DFT results

Y3Mg2AgAu2In (space group Amm2, no. 38) / r2SCAN meta-GGA / Vzz(Mg): -0.21 ×10²¹ V/m² / Mg quadrupolar asymmetry parameter ηQ: 0.84 / modulus of the magnesium nuclear quadrupole coupling e²Qq/h: 0.999 MHz / highest pure quadrupole resonance frequency of magnesium: 0.271 MHz / Vzz(Ag): 3.29 ×10²¹ V/m² / Ag quadrupolar asymmetry parameter ηQ: 0.62
Sr5Rh3 (space group P63/mcm) / r2SCAN meta-GGA / density of electronic states at εF: 0.50 per eV per atom
Mg6Cd2Ga (space group P-62m) / r2SCAN meta-GGA / computed E_gap: 0.0 eV
CaCuBN (space group P4/nmm, no. 129) / r2SCAN meta-GGA / plasma frequency ωp: 4.23 eV / root-mean-square Fermi velocity: 6.04 ×10⁵ m/s / ρ0λ product: 17.4 ×10⁻¹⁶ Ω m² / smallest principal plasma frequency: 2.09 eV / max. plasma freq.: 4.96 eV / product of bulk resistivity and mean free path (ρ0λ) along the optimal axis: 12.9 ×10⁻¹⁶ Ω m²
LiEu3SiO4Cl3 (space group Pmna, no. 53) / r2SCAN meta-GGA / me* along a: 0.47 m₀ / effective mass of electrons along the crystallographic c axis: 0.47 m₀ / electron effective mass along [010]: 0.55 m₀
MnNi5Si (space group P4/mmm, no. 123) / r2SCAN meta-GGA / L* value: 83 / a* coordinate in CIELAB color space: 0.00 / colour coordinate b*: 2 / CIE 1976 a,b chroma: 2
Rb3Cr2Cl7 (space group I4/mmm, no. 139) / r2SCAN+U+rVV10 / atomic volume: 26 Å³/atom
Na3Ce2YSe6 (space group C2/m, no. 12) / r2SCAN+rVV10 shifted to the HSE06 gap / RI (λ = 589 nm, ⊥ ab plane): 2.14 / a-axis refractive index at 589 nm: 2.26 / nb(589 nm): 2.26
Ni2AuIn (space group I-4m2, no. 119) / r2SCAN meta-GGA / plasma frequency ωp: 5.37 eV / root-mean-square Fermi velocity: 5.67 ×10⁵ m/s / ρ0λ product: 9.95 ×10⁻¹⁶ Ω m² / smallest principal plasma frequency: 4.81 eV / max. plasma freq.: 6.34 eV / product of bulk resistivity and mean free path (ρ0λ) along the optimal axis: 6.95 ×10⁻¹⁶ Ω m²
TiAu6Al2 (space group Fmmm, no. 69) / r2SCAN meta-GGA / L* value: 79 / a* coordinate in CIELAB color space: 0.00 / colour coordinate b*: 2 / CIE 1976 a,b chroma: 2
Cu2U3S7 (space group P63) / r2SCAN meta-GGA / formation energy relative to the convex hull: 0.0 meV atom⁻¹ / cohesive energy (E_coh): 5.22 eV per atom / ρ: 7.45 g/cm3 / formation enthalpy with spin-orbit coupling: -1.481 eV per atom
Ra3Yb4O9 (space group R32, no. 155) / r2SCAN shifted to the HSE06 gap / long-wavelength index of refraction: 1.88 / ε∞: 3.53 / index of refraction at 589 nm: 1.91 / zero-frequency electronic birefringence Δn(0): 0.051 / double refraction for 589 nm light: 0.055 / Abbe value: 45
Mg5PdZn4 (space group P4/mmm) / r2SCAN meta-GGA / ΔHf: -0.2 eV per atom
Ti6GeSb2 (space group P-62m, no. 189) / r2SCAN meta-GGA / 5s-projected electron count per Sb site in the occupied bands: 1.5 / normalized first moment of the occupied Sb 5s projected density of states about EF: -10.66 eV / 5p-projected electron count per Sb site in the occupied bands: 3.8 / normalized first moment of the occupied Sb 5p projected density of states about EF: -4.02 eV
CsK2SbF6 (space group R3, no. 146) / r2SCAN meta-GGA / modulus of the antimony nuclear quadrupole coupling e²Qq/h: 329 MHz / highest pure quadrupole resonance frequency of antimony: 98.7 MHz
Na3LiNp2N6 (space group C2/m, no. 12) / HSE06 hybrid DFT / computed E_gap: 2.1 eV
Sr4Zn3Ge (space group Pmm2, no. 25) / r2SCAN meta-GGA / second-order elastic constant C44: 19.3 GPa / second-order elastic constant C55: 13.8 GPa / second-order elastic constant C66: 19.6 GPa
Y5PtAg2 (space group Pbam) / r2SCAN meta-GGA / (ρλ)_max (worst transport axis): 49.1 ×10⁻¹⁶ Ω m²
VMn2Ga5 (space group I4/mmm) / r2SCAN meta-GGA / L* value: 80 / a* coordinate in CIELAB color space: -1 / colour coordinate b*: 5 / CIE 1976 a,b chroma: 5
LiRaSb (space group P63/mmc, no. 194) / HSE06 hybrid DFT / computed E_gap: 1.4 eV
Sr8ZnSn2 (space group C2/m, no. 12) / r2SCAN meta-GGA / density of electronic states at εF: 0.37 per eV per atom
Ca3LaIr (space group C2/m) / r2SCAN meta-GGA / bulk modulus B: 28 GPa
NaTiSbO5 (space group C2/c) / HSE06 hybrid DFT / computed E_gap: 4.5 eV
Ba20RhRu11O48 (space group Pm) / r2SCAN meta-GGA / atomic volume: 16 Å³/atom
SrCuScS3 (space group P21/m, no. 11) / HSE06 hybrid DFT / computed E_gap: 1.5 eV [lab value: SrCuScS3 (Cmcm): band gap = 2.24 eV (powder, diffuse reflectance)]
Ba2Sr(AsO4)2 (space group R-3m, no. 166) / HSE06 hybrid DFT / computed minimum direct band gap: 6.45 eV / computed Eg (with SOC): 6.25 eV
Y5Bi3S (space group P63/mcm) / r2SCAN+rVV10 / density of electronic states at εF: 0.55 per eV per atom
C16H14N4OS (space group P-1, no. 2) / r2SCAN+rVV10 / shortest C–H bond length: 1.08 Å / shortest C–O bond length: 1.21 Å / closest N–N contact distance: 1.29 Å / shortest C–N bond length: 1.32 Å / closest C–C contact distance: 1.38 Å / shortest C–S bond length: 1.74 Å
GeHSe (space group Immm) / r2SCAN+rVV10 / hole effective mass along the a axis: 0.064 m₀ / hole effective mass along b: 0.12 m₀ / mh* (∥ c): 13 m₀
Sc5Ga2Te2 (space group Cmce, no. 64) / r2SCAN meta-GGA / closest Ga–Ga contact distance: 2.66 Å / shortest Sc–Ga bond length: 2.82 Å / shortest Sc–Te bond length: 2.98 Å
ScNi3Al9 (space group R32) / r2SCAN meta-GGA / modulus of the nickel nuclear quadrupole coupling e²Qq/h: 3.79 MHz / highest pure quadrupole resonance frequency of nickel: 2.09 MHz
Ba3WO5I2 (space group Cmcm, no. 63) / r2SCAN meta-GGA / atomic volume: 24 Å³/atom